r2SCAN+SOC run on CaZnGa3 (I4mm) finished: volume = 19.1 Å³/atom
AM05 run on Al6PAs3Sb2 (Pm) finished: formation energy = -0.28 eV/atom
HSE06 run on MgHfAl2 (P4/mmm), Cu at the Mg position, 1 in every 8 substituted finished: density of states within about 0.4 eV of the Fermi level = 0.249 states/eV per atom
r²SCAN run on SrCo2Ga5 (Immm), neutral Ga vacancy (8-fold site), 32-atom cell, from the pure elements finished: formation energy = 2.08 eV
HSE06 run on platinum digermanide (110) surface (Pnnm), t_film = 4.2 Å finished: work function = 5.13 eV
BEEF-vdW run on Ni2AuIn2 (101) surface (P4/mbm), t_film = 12.0 Å finished: density of states within about 0.2 eV of the Fermi level = 0.590 states/eV per atom
r²SCAN run on Ag2CuSbS4 (I-42m) finished: lattice constant a = 5.452 Å, lattice constant c = 12.05 Å
HSE06 run on Mo4S5Se2Te, neutral Te antisite on the Se site (site 2 of 2) in a sheet, 36 atoms/cell (remark: doubtful) finished: electron affinity = 3.55 eV
PET-MAD-S 1.6 (machine-learned potential) run on MgScRhPd (F-43m) finished: shear modulus (Hill average) = 42.35 GPa, Young's modulus (Hill average) = 113.2 GPa, elastic constant C11 = 149.6 GPa, elastic constant C12 = 98.69 GPa, elastic constant C44 = 59.58 GPa, Poisson's ratio (Hill average) = 0.337
HSE06 run on RhTe6I3 (R-3c), Ir at the Rh position, 1 in every 4 substituted (remark: doubtful: it includes the strain energy of another functional's geometry) finished: substitution energy = 0.38 eV
HSE12 run on calcium metavanadate (110) surface (C2/c), t_film = 14.0 Å finished: computed smallest direct gap = 5.137 eV
GGA-PBEsol run on MgScCrS4 (Imma), neutral Sc antisite on the Mg site, pure-element reservoirs, 28-atom supercell finished: formation energy = -0.53 eV
HSE06 run on lanthanum vanadate (P4/nbm) finished: volume = 13.3 Å³/atom; vs lab value: LaVO4 (P21/c): volume = 13.91 Å³/atom (diffraction)
HSE06 run on Ti3Rh2NiGaAl2 (Amm2), neutral N interstitial, 27-atom cell finished: density of states within about 0.4 eV of the Fermi level = 0.286 states/eV per atom
GGA-PBEsol run on K3NiO2 (100) surface (P42/mnm), t_film = 6.0 Å finished: surface energy = 0.49 J/m2
MACE-MPA-0 (machine-learned potential) run on Sc6ZnAl5 (010) surface (Cmmm), t_film = 14.2 Å finished: surface energy = 1.30 J/m2